In experiments on In2Te4Zn (I-4), the highest zone-centre phonon is 171 cm⁻¹ (far-infrared reflectivity). r2SCAN gives tetragonal In₂Te₄Zn [I-4, tetragonal] (remark: without LO-TO splitting) a maximum zone-center phonon frequency (no LO-TO splitting) of 177 cm⁻¹. r2SCAN predicts that the (010) surface of TaNb [Cmmm] has a vacuum work function of 4.7 eV.